We ran PET-OMat-S (machine-learned potential) on NbVPd10 (C2/m) and found that its volume per atom is 15.3 A^3/atom. We ran EAM (force field) on cubic TaCo$_2$Al (Fm$\bar{3}$m) (biaxial ε$_∥$ = -1%, (001) plane) and found that its volume per atom is 13.8 A^3/atom. When Co3P (I-4) is calculated with r²SCAN (remark: doubtful), the volume per atom is 10.6 A^3/atom. When Cu2Ge (Fm-3m) is calculated with HSE06, the volume per atom is 15.3 A^3/atom. When wurtzite germanium carbide is calculated with PBEsol, the volume per atom is 11.9 A^3/atom. We ran PET-OMat-S (machine-learned potential) on NaLaIn2I6 (R3) and found that its volume per atom is 46.8 A^3/atom. When monoclinic Pd$_3$Cu$_2$In$_2$ (C2/m) is calculated with BEEF-vdW, the volume per atom is 16.4 A^3/atom. When orthorhombic LaRuSi$_2$ (Cmcm) is calculated with PBEsol, the volume per atom is 18.7 A^3/atom. We ran PET-OMAD-S (machine-learned potential) on rhombohedral Y$_3$ScO$_6$ (R$\bar{3}$) (biaxial ε$_∥$ = +0.75%, (10$\bar{1}$0) plane) and found that its volume per atom is 14.0 A^3/atom. When triclinic C$_{10}$H$_{18}$Br$_2$N$_4$S$_2$Sn (P$\bar{1}$) (at p = 3 GPa) is calculated with r2SCAN+D3(BJ)-ATM, the volume per atom is 9.6 A^3/atom. As measured, C10H18Br2N4S2Sn (P-1) at ambient pressure has a volume of 11.75 Å³/atom (293 K, diffraction). When orthorhombic V$_2$Al (Cmcm) is calculated with r²SCAN, the volume per atom is 13.8 A^3/atom. When orthorhombic Ni$_3$O$_4$ (Cmmm) (biaxial ε$_∥$ = +1.5%, (001) plane) is calculated with PET-OMAD-S (machine-learned potential), the volume per atom is 9.4 A^3/atom.